DFT results

PbSe, isolated sheet, uniaxial strain ε_yy = +0.5%, y in-plane and ⊥ shortest lattice vector
functional: GFN1-xTB (tight binding)
remark: without LO-TO splitting
top optical phonon: 200 cm⁻¹

Ag3In4 [I4/mmm, #139]
functional: PET-OMat-S (machine-learned potential)
remark: without LO-TO splitting
top optical phonon: 114 cm⁻¹

TiNbN2 [Pmm2, #25]
functional: SevenNet-l3i5 (machine-learned potential)
remark: without LO-TO splitting
top optical phonon: 509 cm⁻¹

Li2Zn [P6/mmm]
functional: GGA-PBE
remark: without LO-TO splitting
top optical phonon: 382 cm⁻¹

TaW2MoSe8 [Pmm2, #25]
functional: GFN1-xTB (tight binding)
remark: without LO-TO splitting
top optical phonon: 300 cm⁻¹

MgAgSb [F-43m, #216], biaxially strained by +1.2% in the (001) plane
functional: MACE-MPA-0 (machine-learned potential)
remark: without LO-TO splitting
top optical phonon: 154 cm⁻¹

LaNbO4 [I41/a], at 3 GPa
functional: GGA-PBE
remark: without LO-TO splitting
top optical phonon: 790 cm⁻¹
lab value: LaNbO4 (monoclinic fergusonite, C2/c) at ambient pressure: highest zone-centre phonon = 803.4 cm⁻¹ (powder, 300 K, Raman spectroscopy)

CsAgO [Cmcm, #63]
functional: MACE-MPA-0+D3(BJ) (machine-learned potential)
remark: without LO-TO splitting
top optical phonon: 500 cm⁻¹

BaCaZr2O6 [Fm-3m, #225]
functional: GGA-PBEsol
remark: without LO-TO splitting
top optical phonon: 839 cm⁻¹

ScInCS [P3m1, #156]
functional: vdW-DF-cx
remark: without LO-TO splitting
top optical phonon: 616 cm⁻¹

SbFe3O6 [R3, #146]
functional: PET-OMat-S (machine-learned potential)
remark: without LO-TO splitting
top optical phonon: 613 cm⁻¹

Ta2Si3C5 [P3m1, #156]
functional: MACE-MPA-0 (machine-learned potential)
remark: without LO-TO splitting
top optical phonon: 782 cm⁻¹

Se [P3121, #152]
functional: CHGNet 0.3.0+D3(BJ) (machine-learned potential)
remark: without LO-TO splitting
top optical phonon: 220 cm⁻¹
lab value: highest zone-centre phonon = 237 cm⁻¹ (Raman-active A1 mode)

GaInAsSb [Pmm2, #25], uniaxially strained by +2% along [010], zero transverse strain
functional: GGA-PBE
remark: without LO-TO splitting
top optical phonon: 209 cm⁻¹

ordered PbS0.2Te0.8 [I4/mmm, #139]
functional: PET-MAD-S 1.6 (machine-learned potential)
remark: without LO-TO splitting
top optical phonon: 176 cm⁻¹

Zr2CN [P4/mmm, #123]
functional: PET-OMat-S (machine-learned potential)
remark: without LO-TO splitting
top optical phonon: 521 cm⁻¹